Calculated properties

LiAu2I3 (Fmmm) by HSE06 → computed minimum vertical gap between the valence and conduction bands 2.59 eV
Cu1 Ga1 Te3 Zn1 (C222_1, #20) by HSE06 → computed minimum vertical gap between the valence and conduction bands 1.48 eV, density ρ 5.73 g/cm^3, decomposition energy (negative if stable) 4 meV/atom
Au1 Br4 Rb1 (P2_1/c, #14) by r2SCAN+rVV10 → computed minimum vertical gap between the valence and conduction bands 1.74 eV
RbScO2 (R-3m) by HSE06 → computed minimum vertical gap between the valence and conduction bands 5.32 eV
Li2 Se2 Zn1 (P2/m, #10) by HSE06 → computed minimum vertical gap between the valence and conduction bands 2.86 eV
Mo1 S1 Se1 (P6_3mc, #186) by HSE06+D3 → computed minimum vertical gap between the valence and conduction bands 2.15 eV, density ρ 6.49 g/cm^3, decomposition energy (negative if stable) 5 meV/atom
Na3FeF6 (R3) by r2SCAN+U → computed minimum vertical gap between the valence and conduction bands 4.09 eV
O2 Th1 (P-3m1, #164) by HSE06 → computed minimum vertical gap between the valence and conduction bands 6.10 eV, density ρ 6.27 g/cm^3, decomposition energy (negative if stable) 412 meV/atom; vs observed: O2 Th1 (CaF2 type, Fm-3m): density 9.87 g/cm³; O2 Th1 (fluorite (cubic), Fm-3m): band gap 5.4 eV (single crystal, spectroscopic ellipsometry)